Simulation summary

With PBE, we obtain for YScGaN3 [P3m1] an elastic constant C33 of 359.1 GPa and an elastic constant C44 of 67.49 GPa.

Calculations on trigonal tellurium [P3121] with r2SCAN yield an elastic constant C33 of 61.14 GPa, an elastic constant C44 of 24.13 GPa, a Poisson's ratio (Hill average) of 0.217, a longitudinal speed of sound in a polycrystal of 2.309 km/s, a transverse speed of sound in a polycrystal of 1.389 km/s and an elastic Debye temperature of 138.5 K. As measured, it has a C33 of 71.7 GPa (trigonal, single crystal, 298 K), a C44 of 31.3 GPa (single crystal, 295 K, sound velocity), a Poisson's ratio of 0.33 (hexagonal), a longitudinal speed of sound of 2610 m/s (hexagonal, 293 K), a transverse speed of sound of 1.41 km/s (polycrystal, 98% dense, ultrasonic pulse-echo) and a Debye temperature of 153 K (low temperature limit).

Calculations on Li5MoNAs2 [P4/mmm] with PBEsol yield an elastic constant C33 of 293.6 GPa, an elastic constant C44 of 57.62 GPa, a Poisson's ratio (Hill average) of 0.223, a longitudinal speed of sound in a polycrystal of 6.032 km/s, a transverse speed of sound in a polycrystal of 3.602 km/s and an elastic Debye temperature of 502.5 K.

Calculations on ordered Ta0.5Nb0.5N [P-6m2] with PBEsol yield an elastic constant C33 of 834.9 GPa, an elastic constant C44 of 245.4 GPa, a Poisson's ratio (Hill average) of 0.219, a longitudinal speed of sound in a polycrystal of 7.574 km/s, a transverse speed of sound in a polycrystal of 4.542 km/s and an elastic Debye temperature of 679.9 K.

With PBEsol, we obtain for ordered MgZr0.5Ti0.5O3 [P4/mmm] an elastic constant C33 of 345.6 GPa and an elastic constant C44 of 55.09 GPa.

With PBE+D3(BJ), we obtain for wurtzite MgSe [P63mc] an elastic constant C33 of 70.78 GPa, an elastic constant C44 of 13.54 GPa, a Poisson's ratio (Hill average) of 0.371, a longitudinal speed of sound in a polycrystal of 4.588 km/s, a transverse speed of sound in a polycrystal of 2.079 km/s and an elastic Debye temperature of 234.3 K.

Calculations on Cu2CdTiSe4 [I-42m] with r2SCAN yield an elastic constant C33 of 80.46 GPa, an elastic constant C44 of 20.38 GPa, a Poisson's ratio (Hill average) of 0.380, a longitudinal speed of sound in a polycrystal of 4.056 km/s, a transverse speed of sound in a polycrystal of 1.787 km/s and an elastic Debye temperature of 210.2 K.

With PBEsol, we obtain for ordered Ba0.5Ca0.5F2 [R-3m] an elastic constant C33 of 118.7 GPa and an elastic constant C44 of 35.47 GPa.